First-principles data

compound & symmetry & case & measured & theory & remark & result \\
\hline
BeAl$_{2}$O$_{4}$ & Pnma, no. 62 & - & volume = 8.14 Å³/atom (diffraction) & DFT (LDA) & - & volume per atom 8 Å^3/atom \\
α-Bi$_{2}$O$_{2}$(SeO$_{3}$) & Aem2, no. 39 & - & - & revPBE+D3 & - & ε$_{∞}$ 5.19 \\
C15 LaPt$_{2}$ & Fd-3m, no. 227 & - & - & DFT-PBEsol & - & ΔE$_{f}$ -1.1 eV/atom \\
CoS2 & Pa-3 & - & saturation moment per atom = 0.3167 μB (cubic pyrite, single crystal, 2 K, SQUID magnetometry) & DFT-HSE06 & - & net magnetic moment μ 0.3 Bohr magnetons per atom \\
Tl$_{3}$TaS$_{4}$ & I-43m, no. 217 & cell and ions relaxed in r2SCAN+rVV10 & band gap = 2.6 eV & G₀W₀@r2SCAN & - & theoretical direct gap E$_{g}$^dir 3.67 eV \\
orthorhombic GeS & Pnma & - & a = 10.494, b = 3.642, c = 4.305 Å (orthorhombic layered, single crystal, 300 K, single-crystal XRD, on the paper's own axes) & DFT-PBE & - & a 10.791 angstrom; length of lattice vector b 3.664 angstrom; c lattice constant 4.470 angstrom \\
rock-salt ThC & - & - & - & rev-vdW-DF2 & - & volume per atom 19 Å^3/atom \\
cubic VO & - & - & - & RPBE & - & theoretical direct gap E$_{g}$^dir 1.00 eV \\
chalcopyrite CuGaS2 & I-42d & - & a = 5.351, c = 10.484 Å (chalcopyrite, single crystal, X-ray diffraction) & revPBE+D3 & - & a 5.279 angstrom; c lattice constant 10.443 angstrom \\
cubic SrGeO$_{3}$ & - & - & static permittivity = 100 (perovskite, approximate, powdered compact, capacitance at 100 kHz, decompressed high-pressure phase, far-IR reflectivity and capacitance) & r2SCAN+rVV10 & - & static k value 19 \\
NiCr$_{2}$O$_{4}$ & Fd-3m, no. 227 & - & NiCr2O4 (I41/amd): bulk modulus = 183 GPa (powder, 300 K, synchrotron XRD in helium-loaded diamond-anvil cell) & MS2, Reuss's bound, as under hydrostatic pressure & - & bulk elastic modulus 176 GPa \\
corundum-type V$_{2}$O$_{3}$ & R-3c, no. 167 & - & Debye temperature = 580 K & B3LYP & - & T$_{D}$ 674 K \\
spinel CdCr$_{2}$S$_{4}$ & - & - & static permittivity = 9.79 (spinel, 300 K) & r2SCAN, with HSE06's ε∞ & - & static k value 10 \\
MgAl$_{2}$O$_{4}$ spinel & - & - & - & RPBE & the highest polar mode's & ω$_{TO}$(Γ) 629 cm-1 \\
tetragonal CsAuI3 perovskite & I4/mmm & - & a = 8.285, c = 12.085 Å (tetragonal distorted perovskite, single crystal, 298 K, single-crystal X-ray diffraction) & B3LYP & - & a 8.805 angstrom; c lattice constant 12.961 angstrom \\
jeppeite (K$_{2}$Ti$_{6}$O$_{13}$) & - & - & - & optB86b-vdW & - & ΔE$_{f}$ -3.1 eV/atom \\
perovskite KZnF$_{3}$ & Pm-3m, no. 221 & - & volume = 13.29 Å³/atom (diffraction) & rVV10 & - & volume per atom 14 Å^3/atom \\
CsCl-type YIr & - & - & - & MS2 & - & net magnetic moment μ 0.0 Bohr magnetons per atom \\
α-CsCl & Pm-3m & on the r2SCAN+rVV10 structure & band gap = 8.0 eV & DFT-HSE06 & - & theoretical bandgap 6.7 eV \\
Na$_{2}$Ti$_{2}$As$_{2}$O & I4/mmm, no. 139 & - & - & HSEsol & - & theoretical bandgap 0.4 eV \\
Ca$_{3}$Cr$_{2}$Si$_{3}$O$_{12}$ & Ia-3d, no. 230 & - & bulk modulus = 155 GPa (uvarovite, powder, 298 K, Birch fit with B' fixed at 5, high-pressure X-ray diffraction) & DFT-PBEsol & - & bulk elastic modulus 156 GPa \\
eskolaite (Cr$_{2}$O$_{3}$) & - & - & - & PBEsol, harmonic, on the crystal relaxed again in that & without LO-TO splitting & highest-frequency Γ mode without LO–TO splitting 643 cm-1 \\
YAG (Y3Al5O12) & Ia-3d & - & a = 12.02 Å (garnet) & HSEsol & - & a 11.915 angstrom \\
Sn$_{2}$P$_{2}$S$_{6}$ & Pc, no. 7 & - & - & DFT-r2SCAN & - & theoretical direct gap E$_{g}$^dir 2.46 eV \\
rock-salt CaO & Fm-3m, no. 225 & - & a = 4.811 Å (cubic) & DFT-PBE & - & a 4.831 angstrom \\
orthorhombic perovskite BaZrS$_{3}$ & - & - & - & optB88-vdW & - & volume per atom 25 Å^3/atom \\
rock-salt RbF & Fm-3m, no. 225 & - & C44 = 9.5 GPa (rock-salt) & PBE0 & - & C$_{33}$ 54.0 GPa; C$_{44}$ 10.8 GPa; C$_{66}$ 10.8 GPa \\
YbCl$_{2}$ & Pbca, no. 61 & - & a = 6.7, b = 13.18, c = 6.96 Å (diffraction, on the paper's own axes) & HSE06+D3 & - & a 6.619 angstrom; length of lattice vector b 12.921 angstrom; c lattice constant 6.904 angstrom \\
ZrCl$_{4}$ & P2/c, no. 13 & - & formation enthalpy = -980 kJ/mol, or -2.03 eV/atom (monoclinic) & DFT-r2SCAN & - & ΔE$_{f}$ -2.1 eV/atom \\
Ti2CS & P63/mmc & - & - & LAK & - & C$_{33}$ 374 GPa; C$_{44}$ 159 GPa; C$_{66}$ 124 GPa \\
half-Heusler HfCoSb & - & - & - & optB86b-vdW & - & ΔE$_{f}$ -0.7 eV/atom \\
Be$_{4}$B & P4/nmm, no. 129 & - & formation enthalpy = -18.8 kcal/mol (298 K) & vdW-DF-cx & - & ΔE$_{f}$ 0.0 eV/atom \\